Simulation summary

crystal	symmetry	measured	theory	cell volume per atom [Å3/atom]
CaPtO3	Cmcm	volume = 11.40 Å³/atom (diffraction)	r2SCAN+rVV10	11.3